Simulation summary

| Formula | Space group | lab value | Theory | Volume [A^3/atom] |
|---|---|---|---|---|
| hcp Y | P63/mmc | volume 33.18 Å³/atom (diffraction) | PBEsol | 31 |
| ordered Sb2S1.5Te1.5 | C2/m | - | PET-MAD-S 1.6+D3(BJ) (machine-learned potential) | 29 |